Crystal  Space group  Case  Theory  Remark  V/N [Å^3/atom]  measured
MoW2NbSi8  Cmmm  -  r²SCAN+SOC  -  14  -
Mg4Na2Cs2SbAs3  I4mm  -1.2% equibiaxial strain in (001)  PET-OMAD-S (machine-learned potential)  -  29  -
AlRu  P2/m  -  MACE-MPA-0 (machine-learned potential)  -  14  AlRu (Pm-3m): volume 13.39 Å³/atom (diffraction)
Al4Au4Ti3Zr  C2/m  -  r²SCAN  -  17  -
Ga4Pt3Sr  P4/mmm  -  HSE06  -  19  -
SnAu2Ti  P4/mmm  -  r²SCAN-L  -  19  -
Cu4InLi  F-43m  -  PBEsol  -  14  -
Be3CdSeTe3  Amm2  -  r²SCAN  -  24  -
Mo2TiSi3  Amm2  -  PBEsol  -  14  -
ZnCd5SeS3Te2  Cm  -  r²SCAN+D4  -  28  -
Sc4PAs3  Cmmm  +1.5% uniaxial strain along [010]  r²SCAN  -  20  -
Zn3CdSe3Te  Pmm2  +1.2% uniaxial deformation along [010]  LDA  -  25  -
Li2CdSnTe3Se  Cm  -  r²SCAN  -  31  -
VTiGe  I4/mmm  +1% uniaxial deformation along [100]  HSEsol  -  14  -
Pb3Sn3Si2  P3m1  -  PBEsol  -  33  -
S  Cmcm  -  LDA  doubtful: it relaxed to a cell whose proportions differ from the given one's by over 8%  21  S (Fddd): volume 25.78 Å³/atom (diffraction)